DFT results

Task: estimate the SOGGA result for the (10-10) surface of ScAuIn (P-62m) (17.6 Å film) (remark: doubtful: it includes the strain energy of another functional's geometry).
Answer: γ$_{surf}$ 1.59 J/m2

Task: estimate the MS1 result for pyrite-type lead dioxide.
Answer: calculated HOMO-LUMO gap 0.000 eV

Task: estimate the DFT-r2SCAN result for a Hf$_2$C(11$\bar{2}$0) slab (#166) (4.9 Å slab).
Answer: γ$_{surf}$ 2.90 J/m2

Q: What does BEEF-vdW give for Ba3Nb4O12 (Im-3m) (remark: doubtful)?
A: The N(E) within ~0.4 eV of E$_F$ is 0.185 states/eV per atom.

Q: What does PET-MAD-S 1.6 (machine-learned potential) give for In$_4$Cu$_4$Se$_5$S$_3$ (#44)?
A: The bulk modulus is 62 GPa.

Task: estimate the DFT-PBEsol result for a neutral Mn-on-Si antisite in MnPd5Si (P4/mmm) (28-atom cell, from the pure elements).
Answer: defect formation enthalpy ΔH$_f$ 3.42 eV

Task: estimate the DFT-PBEsol result for a W$_5$Ta$_6$Ti(001) slab (#71) (13.6 Å slab).
Answer: N(E) within ~0.2 eV of E$_F$ 0.988 states/eV per atom

Q: What does DFT-HSE06 give for $\mathrm{Hf_{Nb}}$ in NiNbB (#189) (1-in-9 replacement) (remark: doubtful: it includes the strain energy of another functional's geometry)?
A: The substitutional energy is -0.05 eV.

Q: What does DFT-r2SCAN give for neutral $\mathrm{Au_{Al}}$ (8-fold site) in Al$_3$Au$_8$La$_3$ (#2) (28-atom supercell)?
A: The avg. 1NN radial relaxation around the defect (+ outward, − inward) is 0.152 angstrom and the largest displacement of a host atom is 0.289 angstrom.

Q: What does DFT-r2SCAN give for $\mathrm{Pd_{Pt}}$ (8-fold site) in Ga$_6$Pt$_4$La (#187) (1-in-12 replacement)?
A: The unit cell dimension a is 7.373 angstrom, the unit-cell parameter c is 4.046 angstrom, the average bond length at the dopant site (8 nearest neighbors) is 2.676 angstrom and the change in average atomic volume is -0.004 %.

Q: What does TASK give for a sheet of Pb2ZnO2Cl2 (C2/m) (1 layer)?
A: The ionization potential is 5.98 eV.

Q: What does DFT-PBEsol give for a VK$_2$Br$_6$(111) slab (#225) (17.6 Å slab)?
A: The γ$_{surf}$ is 0.07 J/m2.

Q: What does r2SCAN+rVV10 give for neutral $\mathrm{V_{Ni}}$ in Ni$_3$Pt$_4$ (#146) (Pt-rich limit, 28-atom supercell) (remark: doubtful: it includes the strain energy of another functional's geometry)?
A: The defect formation enthalpy ΔH$_f$ is 1.18 eV.

Q: What does DFT-PBEsol give for Mo$_2$TiSi$_2$Ge$_4$ (#5)?
A: The N(E) within ~0.4 eV of E$_F$ is 0.401 states/eV per atom and the mixing energy relative to TiMo$_2$Ge$_6$ and TiMo$_2$Si$_6$ in the C222 structure is 22.07 meV atom⁻¹.

Task: estimate the DFT-r2SCAN result for a neutral N vacancy in Mn3AgN (P-4m2) (30-atom cell).
Answer: N(E) within ~0.4 eV of E$_F$ 0.459 states/eV per atom, net spin magnetisation per cell 0.001 μ_B and largest atomic spin magnetic moment 3.747 μ_B

Task: estimate the DFT-HSE06 result for neutral $\mathrm{V_{Pt}}$ in Pd$_3$Pt$_3$GeSi$_2$ (#143) (27-atom supercell).
Answer: N(E) within ~0.4 eV of E$_F$ 0.181 states/eV per atom

Q: What does DFT-PBEsol give for a slab cut parallel to the (110) plane of Al$_2$SbBi (thickness ≈ 9 Å)?
A: The electron affinity χ is 4.10 eV.

Task: estimate the DFT-HSE06 result for TiVO4 (C2/m).
Answer: largest atomic spin magnetic moment 0.782 μ_B

Task: estimate the DFT-HSE06 result for CsPO$_2$H$_2$ (#62) (remark: doubtful: two programs disagree under PBEsol).
Answer: unit-cell parameter c 8.109 angstrom
Measurements on it find a = 8.378, b = 6.627, c = 7.917 Å (298 K, diffraction, on the paper's own axes).

Task: estimate the DFT-r2SCAN result for Ir$_3$Ca$_5$S$_9$O$_3$ (#189).
Answer: net spin moment 0.10 Bohr magnetons per atom

Task: estimate the HSEsol result for a SnAuCu(110) slab (#216) (6.4 Å slab) (remark: doubtful).
Answer: N(E) within ~0.2 eV of E$_F$ 0.301 states/eV per atom

Q: What does PET-OMat-S (machine-learned potential) give for Pd substituting for Ni (5-fold site) in SrNi2Ga2 (Cmme) (1 in 12)?
A: The substitutional energy is -0.87 eV.

Task: estimate the DFT-HSE06 result for the (11-20) surface of PbAl2ZrO6 (P-3m1) (5.2 Å film).
Answer: γ$_{surf}$ 0.57 J/m2

Q: What does DFT-PBEsol give for a CuNi$_2$(001) slab (#141) (20.9 Å slab)?
A: The WF is 4.99 eV.

Task: estimate the r2SCAN+SOC result for a GaPdSc(001) slab (#62) (15.0 Å slab).
Answer: N(E) within ~0.2 eV of E$_F$ 0.679 states/eV per atom

Task: estimate the DFT-r2SCAN result for a B2 TlSm(110) slab (5.5 Å slab) (remark: doubtful: the cells may be in different spin or electronic states, so their differences needn't come from the stated change).
Answer: N(E) within ~0.2 eV of E$_F$ 1.774 states/eV per atom and degree of spin polarisation around E$_F$ 73.38 %

Task: estimate the DFT-HSE06 result for the (010) surface of CdZnSeTe (Cc) (12.9 Å film).
Answer: average nearest-neighbour interatomic distance 2.547 angstrom, separation of the film's two opposite outermost atomic planes 11.58 angstrom and shortest interatomic distance 2.418 angstrom

Task: estimate the DFT-HSE06 result for Ti2Ni3Cu3 (R32).
Answer: N(E) within ~0.2 eV of E$_F$ 0.323 states/eV per atom

Task: estimate the DFT-HSE06 result for a neutral Ru vacancy (11-fold site) in ZrRu6P4 (P-6m2) (33-atom cell, from the pure elements) (remark: doubtful: it includes the strain energy of another functional's geometry).
Answer: defect formation enthalpy ΔH$_f$ 2.06 eV

Q: What does DFT-r2SCAN give for Be substituting for Ge (site 2 of 2) in Ge3N4 (P31c) (1 in 12)?
A: The calculated largest E$_g$ near the Fermi energy is 2.169 eV and the calculated HOMO-LUMO gap is 0.000 eV.

Q: What does DFT-r2SCAN give for neutral $\mathrm{V_{S}}$ (next to 6 Pb) in Pb$_3$MgS$_4$ (#166) (32-atom supercell, referenced to the pure elements)?
A: The defect formation enthalpy ΔH$_f$ is 2.39 eV.

Task: estimate the DFT-PBEsol result for neutral $\mathrm{N_{i}}$ in Al$_2$TaTi$_3$N$_2$ (#156) (32-atom supercell, referenced to the pure elements).
Answer: defect formation enthalpy ΔH$_f$ -1.10 eV